Crystal	Space group	Functional	Cell length a [angstrom]	Lattice parameter c [angstrom]	ρ_calc [g/cm³]	Mean NN distance [angstrom]	Shortest Ag–neighbor distance in the first coordination shell [angstrom]	Maximum distance from Ag to its first-shell neighbors [angstrom]	lab value
Ag3NO3Se	R3c, No. 161	r²SCAN	8.458	11.56	6.465	1.866	2.150	2.180	a = 8.462, c = 11.372 Å (crystal structure determination)